Computed values

According to MACE-MPA-0 (machine-learned potential), Cr6GaAl in Pm-3 has a lowest optical-branch frequency at the BZ center (negative for an imaginary mode) of 147.9 1/cm. At the PET-MAD-S 1.6 (machine-learned potential) level, ordered Ba0.5Sr0.5TaO3 in Amm2, #38 shows a V/N of 13 A^3/atom. According to PBE, Ta2WSi6 in C222, #21 has an enthalpy of formation of -0.4 eV/atom. According to PBEsol, Ga2NSb in R3m, #160 has a volumetric mass density of 6.207 g/cm^3, an average nearest-neighbour interatomic distance of 2.154 Å, a lattice parameter a of 3.536 Å, a lattice parameter c of 20.40 Å and a mean N-site bond distance (CN = 4) of 2.058 Å. At the PBE level, FeMn2CSn in P4/mmm (at 2 GPa) shows a net spin moment of 0.6 μB per atom. According to SevenNet-0 (machine-learned potential), LuPd3 in Pm-3m, #221 has an enthalpy of formation of -0.9 eV/atom. At the PET-OMAD-S (machine-learned potential) level, CsCl-type PdLi in Pm-3m (+1% biaxial strain in the (001) plane) shows a V/N of 13 A^3/atom. As measured, unstrained PdLi (Pm-3m) has a volume of 13.19 Å³/atom (diffraction). According to LDA, PbBiO3 in Pm-3m has a DOS near EF (about ±0.4 eV) of 0.149 states/eV per atom.